Computed values

BaBeSi (barium beryllium silicide) [P6₃/mmc] by DFT (PBE) -> ΔEf -0.17 eV/atom
K2Pd3Ge [R-3m] by DFT (r2SCAN) -> ΔEf -0.24 eV/atom
1T-ZrTe2 [P-3m1] by DFT (r2SCAN) -> ΔEf -1.07 eV/atom [measured: formation enthalpy -294.1 kJ/mol (powder, 298.15 K, fluorine combustion calorimetry)]
La-Ag compound La₂Ag [I4/mmm] by DFT (PBE) -> ΔEf -0.15 eV/atom